Calculated properties

| Crystal | Space group | Case | Functional | Remark | Result | observed |
|---|---|---|---|---|---|---|
| Hf₂Se₃ | No. 148 | - | r2SCAN | - | lattice constant a 6.475 Å; lattice constant c 18.84 Å | - |
| ScBi₂AlO₆ | No. 14 | point defect Cd_Bi, 1 in 8 | r2SCAN | - | lattice constant a 5.422 Å; lattice constant b 5.596 Å; lattice constant c 9.470 Å; mean distance from the doped site to its 8 nearest neighbours 2.557 Å; change in volume per atom -1.065 % | - |
| monoclinic indium orthovanadate | No. 12 | point defect Ir_V (site 1 of 2), 1 in 4 | HSE06 | - | lattice constant a 10.55 Å; lattice constant b 9.121 Å; lattice constant c 7.174 Å; mean distance from the doped site to its 4 nearest neighbours 1.843 Å; change in volume per atom 0.670 % | - |
| Ba₃In₂P₄ | No. 15 | - | HSE06 | - | lattice constant a 14.04 Å; lattice constant b 10.88 Å; lattice constant c 7.119 Å | - |
| keithconnite (Pd₂₀Te₇) | - | point defect Ag_Pd (site 3 of 4), 1 in 20 | r2SCAN | - | lattice constant a 11.96 Å; lattice constant c 11.26 Å; change in volume per atom 0.680 % | - |
| Ir2Rh | P4/mmm | - | r2SCAN | - | lattice constant a 2.707 Å; lattice constant c 11.49 Å | - |
| Rh₂Al₃ | No. 164 | - | r2SCAN | - | lattice constant a 4.157 Å; lattice constant c 5.100 Å; density 6.239 g/cm³; mean distance to the nearest neighbour 2.499 Å; mean distance from Rh to its 11 nearest neighbours 2.651 Å | - |
| LaFeCN | No. 129 | - | r2SCAN | - | lattice constant a 3.615 Å; lattice constant c 7.453 Å; density 7.527 g/cm³; mean distance to the nearest neighbour 1.887 Å; mean distance from Fe to its 4 nearest neighbours 2.061 Å | - |
| WAl5 | P6322 | Na substituting for W, 1 in 8 | r2SCAN | - | lattice constant a 4.888 Å; lattice constant c 8.918 Å; mean distance from the doped site to its 12 nearest neighbours 2.867 Å; change in volume per atom 1.761 % | - |
| platinous sulfide | No. 131 | point defect Re_Pt, 1 in 16 | r2SCAN | doubtful: the cell's symmetry or starting geometry may have kept it from a lower structure | lattice constant a 3.495 Å; lattice constant c 6.134 Å; mean distance from the doped site to its 4 nearest neighbours 2.378 Å; change in volume per atom 0.364 % | - |
| ordered In₀.₇₅Ga₀.₂₅Te | No. 47 | - | PBEsol | - | lattice constant a 4.309 Å; lattice constant b 6.083 Å; lattice constant c 8.592 Å | - |
| YMnCo₄ | No. 216 | - | r2SCAN | - | lattice constant a 6.940 Å | - |
| Au2Cu2SnSb | I4mm | - | r2SCAN | - | lattice constant a 4.210 Å; lattice constant c 12.49 Å | - |
| MoRh7 | Fm-3m | - | r2SCAN | - | lattice constant a 7.629 Å | - |
| ordered MgHf₀.₅Zr₀.₅Rh₂ | No. 123 | point defect Ti_Hf, 1 in 4 | r2SCAN | - | lattice constant a 4.471 Å; lattice constant c 6.331 Å; mean distance from the doped site to its 8 nearest neighbours 2.689 Å; change in volume per atom -1.043 % | - |
| LuScTa2O8 | P2 | - | r2SCAN | - | lattice constant a 4.919 Å; lattice constant b 5.714 Å; lattice constant c 5.180 Å; density 8.103 g/cm³; mean distance to the nearest neighbour 1.966 Å; β of the conventional cell 92.49 ° | - |
| BaV₃O₈ | No. 11 | point defect Pd_V (site 3 of 3), 1 in 12 | r2SCAN | - | lattice constant a 7.420 Å; lattice constant b 5.553 Å; lattice constant c 8.207 Å; mean distance from the doped site to its nearest neighbour 1.921 Å; change in volume per atom 0.432 % | - |
| tetragonal WO3 | P4/ncc | - | r2SCAN | - | lattice constant a 5.221 Å; lattice constant c 7.945 Å | a = 5.288, c = 7.863 Å (diffraction) |
| WPd₄ | No. 166 | - | r2SCAN | - | lattice constant a 2.771 Å; lattice constant c 33.94 Å | - |
| Zr6PtIn | Pm-3 | Hf substituting for Zr, 1 in 24 | r2SCAN | - | lattice constant a 5.531 Å; mean distance from the doped site to its 14 nearest neighbours 3.204 Å; change in volume per atom -0.131 % | - |
| cerium disilicide | No. 141 | - | r2SCAN | - | lattice constant a 4.108 Å; lattice constant c 14.05 Å; density 5.496 g/cm³; mean distance to the nearest neighbour 2.606 Å; shortest distance between two atoms 2.353 Å | a = 4.175 Å (ThSi2 type, X-ray diffraction), density 5.45 g/cm³ (X-ray density) |
| Sr₄RuMnO₈ | No. 65 | point defect N_O (next to 1 Mn), 1 in 16 | r2SCAN | not the ground state | lattice constant a 5.470 Å; lattice constant b 12.56 Å; lattice constant c 5.467 Å; mean distance from the doped site to its nearest neighbour 1.814 Å; change in volume per atom -0.440 % | - |
| copper indium disulfide | - | (010)-cut slab, about 8 Å thick (on the ordered crystal's own axes) | PBEsol | - | lattice constant a 6.383 Å; lattice constant b 6.716 Å; mean distance to the nearest neighbour 2.282 Å; height between the outermost atoms 6.242 Å | - |
| Ta₂AlC MAX phase | No. 194 | point defect Sn_Al, 1 in 8 | r2SCAN | - | lattice constant a 3.089 Å; lattice constant c 13.97 Å; mean distance from the doped site to its 12 nearest neighbours 2.993 Å; change in volume per atom 1.039 % | - |
| ordered Ba₀.₅Sr₀.₅SO₄ | No. 164 | point defect La_Sr, 16.7% La | r2SCAN | - | lattice constant a 5.389 Å; lattice constant c 8.097 Å; mean distance from the doped site to its 6 nearest neighbours 2.499 Å; change in volume per atom 0.014 % | - |
| cadmium monoxide | No. 156 | point defect Zn_Cd (site 2 of 6), 1 in 24 | r2SCAN | - | lattice constant a 3.602 Å; lattice constant c 17.18 Å; mean distance from the doped site to its 4 nearest neighbours 2.000 Å; change in volume per atom -1.331 % | - |
| Mg₂TeCl₂ | No. 12 | - | r2SCAN+D3(BJ) | - | lattice constant a 6.773 Å; lattice constant b 3.912 Å; lattice constant c 8.992 Å; density 3.445 g/cm³; mean distance to the nearest neighbour 2.637 Å; mean distance from Te to its 6 nearest neighbours 2.882 Å | - |
| NbIr₂Co | No. 123 | - | r2SCAN | - | lattice constant a 3.845 Å; lattice constant c 3.762 Å | - |
| Zr2TiSe6 | C2/m | - | HSE06+D3 | - | lattice constant a 14.07 Å; lattice constant b 3.700 Å; lattice constant c 8.963 Å; density 5.251 g/cm³; mean distance to the nearest neighbour 2.608 Å; β of the conventional cell 107.4 ° | - |
| Hf3TiBi4 | Pmmn | - | r2SCAN+D3(BJ) | - | lattice constant a 5.232 Å; lattice constant b 10.42 Å; lattice constant c 7.640 Å; density 11.31 g/cm³; mean distance to the nearest neighbour 2.970 Å; mean spacing of the layers 7.640 Å | - |
| Gd₂GeO₅ | No. 14 | point defect Ta_Ge, 1 in 4 | PBEsol | - | lattice constant a 9.403 Å; lattice constant b 7.121 Å; lattice constant c 6.727 Å; mean distance from the doped site to its 4 nearest neighbours 1.897 Å; change in volume per atom 0.771 % | - |
| Mg2TiIn3S8 | R-3m | - | PBEsol | - | lattice constant a 7.558 Å; lattice constant c 18.34 Å | - |